Simulation summary

| Formula | Symmetry | Case | experiment | Functional | Remark | Result |
|---|---|---|---|---|---|---|
| Li3As (lithium arsenide) | P6/mmm, #191 | (11-20) facet, 6.8 Å thin film | - | DFT (PBEsol) | - | electron affinity 3.35 eV |
| GeSb2Te4 (GST124) | R-3m, #166 | - | - | SCAN | - | average DOS within approximately ±0.4 eV of the Fermi level 0.462 states/eV per atom |
| Sr2CaO3 | P-3m1, #164 | nitrogen atom occupying an oxygen lattice site (next to 3 Ca and 3 Sr), -2.4% equibiaxial strain in (0001) ∥ cubic {111}, replacing 1 in every 12 | - | DFT (PBE) | doubtful | net magnetic moment of the simulation cell (spin only) 0.999 Bohr magnetons; maximum local spin moment 0.514 Bohr magnetons |
| cubic perovskite SrNbO3 | - | - | - | r²SCAN+rVV10 | - | average DOS within approximately ±0.4 eV of the Fermi level 0.241 states/eV per atom |
| Ga2AlSb3 | Imm2, #44 | (100) facet, 4.3 Å thin film | - | PBEsol+D3(BJ) | - | calculated band-gap energy 1.20 eV |
| CuZn3 | P63/mmc, #194 | (0001) facet, 4.3 Å thin film | - | DFT (PBE) | - | average DOS within approximately ±0.2 eV of the Fermi level 0.440 states/eV per atom |
| Th2Cu | I4/mcm, #140 | - | volume = 26.00 Å³/atom (diffraction) | PET-MAD-S 1.6 (machine-learned potential) | - | atomic volume 25.6 Å^3/atom |
| GeSi2N4 | Cc, #9 | carbon atom occupying a nitrogen lattice site (site 2 of 4), 1 in every 16 substituted | - | DFT (PBE) | doubtful | substitution energy 2.72 eV |